Crystal, Space group, Case, Theory, Remark, Result, experimental value
monoclinic Ti2MoTe6, C2/m, -, vdW-DF-C09, -, density of states within about 0.4 eV of the Fermi energy 0.649 states/eV per atom, -
tetragonal Co3Ge, I4/mmm, -, WC, -, net magnetic moment μ 0.74 Bohr magnetons per atom, -
monoclinic Ba4Si2Se7S, Pm, -, r2SCAN meta-GGA, -, atomic volume 30.3 Å³ per atom, -
tetragonal K2Mg2SbBi, P4mm, -, HSE06 hybrid DFT, doubtful, hole effective mass mh* harmonically averaged over directions 0.310 m0, -
tetragonal Ba2Lu2O5, P4/mmm, -, DFT (PBEsol), -, me* 0.66 m0, -
1T-TaTe2, P-3m1, -, rVV10, -, crystal density 8.494 g/cm^3; average distance from each atom to its closest neighbor 2.841 angstrom; a 3.762 angstrom; c-axis lattice parameter 6.958 angstrom; avg. NN distance at the Te site (3 neighbors) 2.841 angstrom, "TaTe2 (P-3m1): a = 3.7 Å (film, 1 layer, RHEED at room temperature); TaTe2 (monoclinic, C2/m): density = 9.4 g/cm³ (298 K)"
CrSbF6, R-3, -, PET-OMat-S (machine-learned potential), without LO-TO splitting, highest Γ-point phonon frequency 543 cm^-1, -
cubic Ca3PCl3, Pm-3m, -, PET-OMAD-S (machine-learned potential), -, formation energy from the elements -2.07 eV/atom, -
tetragonal Au3Zn, I4/mmm, -, r2SCAN meta-GGA, -, atomic volume 16.7 Å³ per atom, Au3Zn (Cmce): volume = 16.26 Å³/atom (diffraction)
HfZrGe2O8, Cm, at 5 GPa, r2SCANh+SOC, -, calculated band-gap energy 5.55 eV, -
trigonal BaRhAsO6, P312, -, SOGGA, -, net magnetic moment μ 0.22 Bohr magnetons per atom, -
Na2TiCl6, P-3m1, -, r2SCAN meta-GGA, doubtful: two programs disagree under PBEsol, atomic volume 26.5 Å³ per atom, -
CdMgS2, Pmn21, "+2.4% uniaxial strain along [001], other dimensions held", DFT (PBEsol), -, total (electronic + ionic) dielectric constant 8.2, -
cubic KAg3HfSe4, P-43m, -, PBEsol+SOC, -, calculated band-gap energy 1.07 eV, -
cubic MnRuNiAl, F-43m, +2.25% uniaxial strain parallel to [001], r2SCAN+SOC, -, calculated band-gap energy 0.00 eV, -
Sc2NbZn, P4/mmm, -, PBEsol+DMFT, -, largest long-lived d-shell local moment in the paramagnetic state 0.139 μ_B; largest unscreened (instantaneous) d-shell local moment 1.802 μ_B; m*/m_band 1.051, -
InGeGaTe3, I4mm, +2% biaxial strain in the (100) plane, HSE06 hybrid DFT, -, atomic volume 28.6 Å³ per atom, -
trigonal Ga5AlN4P2, P3m1, -, DFT (PBEsol), -, formation energy from the elements -0.40 eV/atom, -
HfTaSi2, P4/mmm, -, PET-OMat-S (machine-learned potential), -, formation energy from the elements -0.24 eV/atom, -
dry ice (CO2), -, -, rVV10, -, formation energy from the elements -1.45 eV/atom, -
HfPdGeSi, Pmn21, -, vdW-DF-cx, doubtful: it includes the strain energy of another functional's geometry, formation energy from the elements -0.45 eV/atom, -
SnSe2, R-3m, -, vdW-DF-cx, -, atomic volume 27.4 Å³ per atom, SnSe2 (P-3m1): volume = 25.74 Å³/atom (diffraction)
orthorhombic Rh2AuZn3, Cmmm, -, PBEsol+DMFT, -, largest long-lived d-shell local moment in the paramagnetic state 0.033 μ_B; largest unscreened (instantaneous) d-shell local moment 1.039 μ_B; m*/m_band 1.085, -
cubic NbRuP, F-43m, -, DFT (PBEsol), -, formation energy from the elements -0.60 eV/atom, -